Crystal & Symmetry & System & Functional & Theoretical smallest valence-to-conduction band gap at the same k-point [eV] & measured \\
\hline
rhombohedral ordered Sc$_{0.5}$In$_{0.5}$N & No. 166 & - & GGA-PBEsol & 2.443 & - \\
cubic AlB$_{3}$P$_{4}$ & No. 215 & +1.5% uniaxial strain along [111], other dimensions held & GW (G0W0@PBEsol) & 1.461 & - \\
rhombohedral ordered Ga$_{0.5}$Al$_{1.5}$O$_{3}$ & No. 148 & +1% biaxial strain in the (0001) plane & HSE06@PBE & 6.462 & Ga0.5Al1.5O3 (alloy, R-3c): band gap 7.88 eV (film, XPS energy-loss onset) \\
Ge3SiO8 & Cmmm & +1% biaxial strain in the (001) plane & HSE06@PBE & 4.038 & - \\